Calculated properties

[PET-OMat-S+D3(BJ) (machine-learned potential)] Ga3AlPAs3 (P3m1, no. 156): lowest Γ-point phonon frequency excluding acoustic modes (imaginary reported as negative) = 46.32 cm-1
[TASK] Ca2HfZrSbP3 (Pm), +1% biaxial strain in the (001) plane, other dimensions held: electronic density of states near the Fermi level (within about 0.2 eV) = 0.084 states/eV per atom
[LDA] CdHg2ZnTeS3 (Amm2), +4.5% shear strain between [010] and [001]: E(ε) − E(0) = 4.631 meV atom⁻¹, shear stress τ = 1.307 GPa
[PBEsol] Zr2NiZn (P4/mmm, no. 123): elastic-constant Debye temperature T_D = 260.6 K
[GFN1-xTB (tight binding)] SiC (Pnnm, no. 58), 6 GPa: cell volume per atom = 11.3 Å3/atom; vs expt.: SiC (R3m) at ambient pressure: volume = 10.36 Å³/atom (diffraction)
[Stillinger-Weber (force field)] CdZnSeTe (R3m, no. 160), +0.8% equibiaxial strain in (10-10): E(ε) − E(0) = 1.098 meV atom⁻¹, mean biaxial stress (tension positive) = 0.785 GPa
[BLYP] Ir5Pt (Cmmm, no. 65), +2% equibiaxial strain in (001): electronic density of states near the Fermi level (within about 0.2 eV) = 1.078 states/eV per atom
[rVV10] 3R-WS2, uniaxial [1-100] strain of -2.4%: lowest Γ-point phonon frequency excluding acoustic modes (imaginary reported as negative) = 280.5 cm-1
[r²SCAN] CrFe2ZnN (P4/mmm, no. 123): density = 7.363 g/cc, mean NN distance = 2.055 angstrom, lattice parameter a = 3.806 angstrom, lattice parameter c = 3.785 angstrom, mean distance between the chromium site and the 2 closest atoms = 1.892 angstrom
[HSEsol] LuMo2Si2 (I4/mmm, no. 139): electronic density of states near the Fermi level (within about 0.2 eV) = 0.562 states/eV per atom
[r²SCAN] Y2Sc2AlN5 (R-3m, no. 166) (remark: without LO-TO splitting): top zone-centre optical mode = 668 cm-1
[HSE06] ZnRh2Pt (I4/mmm, no. 139) (remark: doubtful: the average over energy may be far from the value at the Fermi level itself, and can even change the other way): electronic density of states near the Fermi level (within about 0.2 eV) = 0.465 states/eV per atom
[PBEsol] HfAu2Zn (P4/mmm, no. 123): enthalpy of formation = -0.41 eV atom⁻¹
[LDA] VWN2 (Pmm2, no. 25): shear sound speed (polycrystalline) = 4.644 km/s, elastic-constant Debye temperature T_D = 733.7 K
[HSE06+BSE] K2NiF4-type Ba2SnO4: BSE refractive index at 589 nm = 2.134
[vdW-DF-C09] Ir3Rh (P4/mmm, no. 123): electronic density of states near the Fermi level (within about 0.2 eV) = 1.004 states/eV per atom, average Fermi velocity = 5.649 10⁵ m/s
[LDA] CdPbSSe (P-6m2, no. 187): directionally averaged hole effective mass (harmonic mean) = 0.327 mₑ, arithmetic mean of the Voigt and Reuss shear moduli = 18.29 GPa, Hill Young's modulus E_H = 50.52 GPa, elastic stiffness coefficient c11 = 92.34 GPa, elastic stiffness coefficient c12 = 55.83 GPa
[LDA] CsAlSi (P63/mmc): arithmetic mean of the Voigt and Reuss shear moduli = 22.98 GPa, Hill Young's modulus E_H = 56.59 GPa, elastic stiffness coefficient c11 = 96.10 GPa, elastic stiffness coefficient c12 = 32.71 GPa, elastic stiffness coefficient c13 = 6.35 GPa, elastic stiffness coefficient c33 = 54.43 GPa
[PBEsol] Cs3HF2 (P-3m1, no. 164): ε(0) = 9.9
[r2SCAN+rVV10] Cs3Bi3Te2SSe3 (Cm, no. 8): enthalpy of formation = -0.86 eV atom⁻¹
[PBEsol] RuOF (P3m1, no. 156): magnetic moment = 0.27 μB per atom
[LDA+U] GeSiO4 (I-4, no. 82): cell volume per atom = 13.8 Å3/atom
[HSE12s] TaMoIr2 (I-4m2, no. 119): cell volume per atom = 15.1 Å3/atom
[LDA] Sb2InGaS6 (R3, no. 146): enthalpy of formation = -0.46 eV atom⁻¹
[HSE06] YHf2 (R-3m) (remark: without LO-TO splitting): top zone-centre optical mode = 146 cm-1
[OFR2] Co3CuAl2 (P4mm, no. 99): magnetic moment = 0.44 μB per atom
[r2SCANh] ZnAl2SiN4 (Pm, no. 6): calculated minimum direct band gap = 3.821 eV
[PBEsol] AgInTe2 (R3m): bulk elastic modulus = 43 GPa; vs expt.: AgInTe2 (chalcopyrite, I-42d): bulk modulus = 29.6 GPa
[PET-MAD-S 1.6 (machine-learned potential)] FrCsPtH2 (Cmcm, no. 63) (remark: doubtful: it relaxed to a cell whose proportions differ from the given one's by over 8%): cell volume per atom = 28.5 Å3/atom
[MACE-MPA-0 (machine-learned potential)] Al2AsSbO8 (Cmmm, no. 65): bulk elastic modulus = 196 GPa
[Stillinger-Weber (force field)] HgZn2CdSSe3 (Cm, no. 8), +0.75% equibiaxial strain in (001): E(ε) − E(0) = 0.885 meV atom⁻¹, mean biaxial stress (tension positive) = 0.765 GPa
[PET-OMAD-S (machine-learned potential)] Ruddlesden-Popper Sr2TiO4, +1.5% equibiaxial strain in (110) (remark: without LO-TO splitting): top zone-centre optical mode = 535 cm-1; vs expt.: unstrained Sr2TiO4 (I4/mmm): highest zone-centre phonon = 578 cm⁻¹ (powder, Raman)